First-principles data

Calculations on BaPd2PAs (space group P4mm) with PET-OMat-S (machine-learned potential) (remark: without LO-TO splitting) yield a highest phonon wavenumber at q = 0 (without LO–TO splitting) of 265 1/cm. Calculations on InGaNSb (space group P3m1) (pressurized to 1.5 GPa) with PET-MAD-S 1.6 (machine-learned potential) yield a volume of 21 Å3/atom. With DFT (r2SCAN), we obtain for NiAuSn8 (space group C222) (+2.4% (100) biaxial strain) a volume of 25 Å3/atom. Calculations on W6MoN7 (space group P-6m2) (+1% (11-20) biaxial strain) with DFT (PBEsol) yield a calculated band gap of 0.0 eV. Calculations on WC-type MoN (space group P-6m2) with optB88-vdW (remark: doubtful: it includes the strain energy of another functional's geometry) yield an E_f of -0.7 eV/atom. In the lab, MoN (phase not stated) shows a formation enthalpy of -70 kJ/mol. With DFT (PBE), we obtain for In2B2N3As (space group Cm) (pressurized to 7.5 GPa) a volume of 12 Å3/atom. With PBE+D3(BJ), we obtain for 3R-molybdenum disulfide (pressurized to 1.5 GPa) (remark: without LO-TO splitting) a highest phonon wavenumber at q = 0 (without LO–TO splitting) of 466 1/cm. Experiment gives MoS2 (P63/mmc) at ambient pressure a highest zone-centre phonon of 470 cm⁻¹ (300 K, infrared reflectivity). Calculations on FeB-type hafnium monosilicide (space group Pnma) with WC yield an electronic density of states near the Fermi level (within about 0.4 eV) of 0.273 states/eV per atom. Calculations on Ni4GeSi3 (space group Pm) (-1.2% (001) biaxial strain) with DFT (PBEsol) yield a distance from nickel to the furthest atom in its first coordination sphere of 2.750 Å and an ε⊥ (normal to the (001) plane) of 1.353 %. Calculations on W2MoO9 (space group Cmmm) (+1.5% (001) biaxial strain) with PET-OMAD-S (machine-learned potential) yield a strain energy of 9.024 meV atom⁻¹ and a mean biaxial stress (tension positive) of 6.267 GPa. Calculations on CaCu5-type YCu5 with PET-OMAD-S (machine-learned potential) yield a volume of 14 Å3/atom. Experiment gives it a volume of 14.76 Å³/atom (diffraction). With EAM (force field), we obtain for CsCl-type TiAu a volume of 18 Å3/atom. When TiAu (Pm-3m) is measured, the volume is 17.23 Å³/atom (diffraction). Calculations on Si3Ge2Sn (space group P3m1) with PET-OMat-S (machine-learned potential) yield a frequency of the lowest Γ-point optical mode (negative values denote imaginary frequencies) of 53.38 1/cm. Calculations on MgZnO2 (space group Cm) (-2.4% [010] uniaxial strain) with SevenNet-0 (machine-learned potential) yield a volume of 12 Å3/atom. With PBE+D3, we obtain for rutile-type silica a mean electronic dielectric constant ε∞ of 3.448. When SiO2 (phase not stated) is measured, the electronic permittivity is 2.3 (from n squared). Calculations on germanium (space group P63/mmc) with DFT (r2SCAN) (remark: doubtful) yield a mean Fermi speed of 13.11 10⁵ m/s. Calculations on Pb2AsI (space group Amm2) (pressurized to 2 GPa) with WC (remark: doubtful: the gap is so narrow that the bands may be crossed or inverted) yield a calculated band gap of 0.1 eV. With DFT (r2SCAN), we obtain for Ca4P2O (space group I4/mmm) a single-crystal elastic constant C33 of 130.9 GPa, a single-crystal elastic constant C44 of 43.54 GPa, a ν (Hill average) of 0.208, an aggregate compressional wave velocity VP of 7.104 km/s, a transverse elastic wave velocity in the polycrystal of 4.312 km/s and a Debye characteristic temperature from elastic data of 508.2 K. Calculations on Cu6AlGa (space group Pmm2) with DFT (LDA) yield a calculated band gap of 0.0 eV. With DFT (r2SCAN), we obtain for ZrWN2 (space group P-6) (-1% (0001) biaxial strain) a volume of 12 Å3/atom. With WC, we obtain for Mg2TiSiO6 (space group R3) an effective mass of electrons of 2.07 m0. Calculations on ZrWN (space group P4/nmm) with WC yield a volume of 14 Å3/atom. Calculations on FeCo2Pt (space group P-6m2) with LAK yield an electronic density of states near the Fermi level (within about 0.2 eV) of 0.426 states/eV per atom, a mean Fermi speed of 5.737 10⁵ m/s, a spin polarization P close to the Fermi level of -34.56 % and a highest spin moment of any atom of 2.964 Bohr magnetons. With PET-MAD-S 1.6 (machine-learned potential), we obtain for AgCu2Al (space group Imm2) a Voigt–Reuss–Hill shear modulus of 44.32 GPa, a Hill-averaged Young's modulus of 118.4 GPa, a ν (Hill average) of 0.335, an aggregate compressional wave velocity VP of 4.727 km/s, a transverse elastic wave velocity in the polycrystal of 2.353 km/s and a Debye characteristic temperature from elastic data of 329.4 K. With B3LYP, we obtain for CuFeC2O6 (space group R-3) (-2.25% (0001) biaxial strain) a highest spin moment of any atom of 3.934 Bohr magnetons. Calculations on antifluorite potassium selenide (space group Fm-3m) (+3% (001) biaxial strain) with SevenNet-0 (machine-learned potential) yield a strain energy of 6.749 meV atom⁻¹ and a mean biaxial stress (tension positive) of 0.917 GPa. With PET-OMat-S (machine-learned potential), we obtain for BaBi2 (space group Cmcm) a volume of 38 Å3/atom. With DFT (PBEsol), we obtain for HZO (space group P21/c) a volume of 13 Å3/atom. With DFT (PBEsol), we obtain for AlCu (space group P4/nmm) (constrained to the NiCu lattice) an electronic density of states near the Fermi level (within about 0.2 eV) of 0.340 states/eV per atom and a mean Fermi speed of 8.310 10⁵ m/s. With DFT (LDA), we obtain for NiSi (space group P213) (on the lattice of RuSi) an electronic density of states near the Fermi level (within about 0.2 eV) of 0.379 states/eV per atom. With hybrid DFT (HSE06), we obtain for Ga6PAs2Sb3 (space group Pm) (remark: doubtful: the step to a band edge, which was taken from another method's bands, may not hold here) a calculated min. direct gap of 0.497 eV. With DFT (PBEsol), we obtain for Ce2Ru3Pt3B4 (space group P6/mmm) (+1.5% [0001] uniaxial strain) a volume of 13 Å3/atom.